Calculated properties

- Cd₂CuC₁₀N₄O₈H₁₄Cl₄ (space group P1̄): HSE06 mean atomic volume 13.1 Å3/atom; vs lab value: volume 12.39 Å³/atom (190 K, diffraction)
- TaAg₂PO₆ (space group C2/m): PBEsol mean atomic volume 13.4 Å3/atom
- MoVB₂ (space group Amm2): r²SCAN mean atomic volume 9.7 Å3/atom
- ordered RbMg₀.₅Cd₀.₅F₃ (space group Fm3̄m), ε_biax = +1% in the (001) plane: r²SCAN mean atomic volume 15.3 Å3/atom
- CaRbSbCl₆ (space group P312): PBEsol mean atomic volume 33.3 Å3/atom
- Mg2HgZn2Se5 (space group R3m): SevenNet-l3i5 (machine-learned potential) mean atomic volume 26.4 Å3/atom
- ordered Hf₁.₅Zr₀.₅Ni₂GaSb (space group C2): SevenNet-0 (machine-learned potential) mean atomic volume 18.1 Å3/atom
- Ga₅FeTa (space group P4/mmm), ε_biax = -2.25% in the (001) plane: PBEsol mean atomic volume 14.7 Å3/atom
- La2PtAs2 (space group P63/mmc), -3% biaxial strain in the (0001) plane: PBEsol mean atomic volume 24.0 Å3/atom
- AlNiTcTi (space group F4̄3m): WC mean atomic volume 13.3 Å3/atom
- V₂MoTaGeSi (space group Pm): PBEsol mean atomic volume 14.2 Å3/atom
- Fe3Al (space group Fm-3m), +0.75% uniaxial strain along [110]: r²SCAN (remark: doubtful: the cells may differ in a second way, such as a distortion that only some of them made, so their differences needn't come from the stated change) mean atomic volume 12.0 Å3/atom
- ZnHg₂PbTe₄ (space group P4̄m2): r²SCAN mean atomic volume 36.3 Å3/atom
- Sn₅GaMn₆Zr (space group P6̄m2): HSE12s mean atomic volume 20.4 Å3/atom
- C4HClN2S2 (space group P21/c), at 0.5 GPa: r²SCAN+D3(BJ) mean atomic volume 15.4 Å3/atom; vs lab value: C4HClN2S2 (P21/c) at ambient pressure: volume 16.40 Å³/atom (100 K, diffraction)
- Al₃Co₆Y₂B (space group P6̄m2), -2% strain applied along the [0001] axis: HSE06 (remark: doubtful) mean atomic volume 14.6 Å3/atom
- Rh4CuNiAl6 (space group C2/m): PBEsol mean atomic volume 12.9 Å3/atom
- Cu₃Au₅ (space group I4mm), P = 4 GPa: HSE06 mean atomic volume 15.1 Å3/atom
- Al₄CoPt₂ (space group P4/mmm): r²SCAN mean atomic volume 14.9 Å3/atom
- ordered PbZn₂S₀.₅Se₂.₅ (space group P3m1): HSE06 mean atomic volume 26.8 Å3/atom
- CoPSe (space group P21/c), at 6 GPa: r²SCAN mean atomic volume 14.3 Å3/atom
- WHf₄S₄Se₆ (space group P3m1): vdW-DF3-opt1 mean atomic volume 22.3 Å3/atom
- CuMgO₂ (space group I4mm): LDA mean atomic volume 12.6 Å3/atom
- MoW₅Ta (space group Fmm2), ε_biax = -4.5% in the (001) plane: MACE-MPA-0 (machine-learned potential) mean atomic volume 15.6 Å3/atom
- Ir₅Sc₄Y (space group P4/mmm): PBEsol mean atomic volume 16.8 Å3/atom
- InGeP (space group R3m): PBEsol mean atomic volume 22.0 Å3/atom
- Al₂In₄N₃As₃ (space group P3m1): PET-MAD-S 1.6 (machine-learned potential) mean atomic volume 19.6 Å3/atom
- Be₃MgGe₄P₈ (space group C2), ε_biax = -1.5% in the (001) plane: PBEsol mean atomic volume 18.0 Å3/atom
- Cu₂La₃Ge₄ (space group C2/m), +1.2% strain applied along the [100] axis: MACE-MPA-0 (machine-learned potential) mean atomic volume 23.0 Å3/atom
- CuTlTe2 (space group P-4m2): r²SCAN mean atomic volume 31.5 Å3/atom
- Zn₄RuMn (space group Immm): HSE12 (remark: not the ground state) mean atomic volume 14.2 Å3/atom
- HfTi₃O (space group Pm3̄m): PBEsol mean atomic volume 14.6 Å3/atom